DFT results

evGW0@PBEsol gives the rubidium lithium scandium fluoride Rb2LiScF6 in Fm-3m a theoretical minimum direct band gap of 11.51 eV.
PET-OMAD-S (machine-learned potential) gives TaMoSi2As2 in P4mm a K0 of 161 GPa.
r2SCAN gives tiemannite (HgSe) an average volume per atom of 30 Å³/atom. Measurements on HgSe (F-43m) find a volume of 27.98 Å³/atom (diffraction).
PBEsol predicts that C4Cr2SiV in P3m1 (remark: without LO-TO splitting) has a highest phonon wavenumber at q = 0 (without LO–TO splitting) of 765 cm⁻¹.
MACE-MPA-0 (machine-learned potential) predicts that the Co-Ni-Ag compound CoNi3Ag2 in P2/m (remark: without LO-TO splitting) has a highest phonon wavenumber at q = 0 (without LO–TO splitting) of 236 cm⁻¹.
LDA gives the Ba-Cu compound Ba2Cu in I4/mmm a D(E) averaged from about 0.2 eV below to about 0.2 eV above EF of 0.944 states/eV per atom and an average electron speed at the Fermi level of 3.810 10⁵ m/s.
PBEsol gives Cd5Se5SnTe in P3m1 (on the lattice of SnGe5Se5Te) a D(E) averaged from about 0.4 eV below to about 0.4 eV above EF of 0.156 states/eV per atom.
GAM gives the strontium ruthenium oxide SrRu2O6 in P-31m (+1.6% biaxial strain in the (10-10) plane) (remark: without LO-TO splitting) a highest phonon wavenumber at q = 0 (without LO–TO splitting) of 609 cm⁻¹. Experimentally, unstrained SrRu2O6 (layered hexagonal, Ru honeycomb, P-31m) has a highest zone-centre phonon of 632.5 cm⁻¹ (powder, 300 K, polarized Raman).
PBEsol gives the molybdenum boride Mo2B3 in Imm2 a θD from elastic constants of 820.7 K.
r2SCAN gives BIn3PSb3 in R3m a density ρ of 5.481 g/cm3, a mean distance to the closest neighbouring atom of 2.535 angstrom, an a of 4.289 angstrom, a c of 42.87 angstrom and a mean P-site bond distance (CN = 4) of 2.590 angstrom.
r²SCAN+rVV10 gives the ytterbium ruthenium silicide YbRu2Si2 in I4/mmm (remark: doubtful: it includes the strain energy of another functional's geometry) a formation energy from the elements of -0.9 eV per atom.
PBEsol gives the barium lanthanum cobalt sulfide BaLaCoS4 in I4mm a formation energy from the elements of -1.5 eV per atom.